Computed values

1. C4 N2 Ti1 V5 (C2): HSE03 volume 8.8 Å3/atom
2. Ba2In2O5 (C2/m): r2SCAN+D3(BJ) volume 16.9 Å3/atom [expt.: Ba2In2O5 (Ima2): volume 16.97 Å³/atom (diffraction)]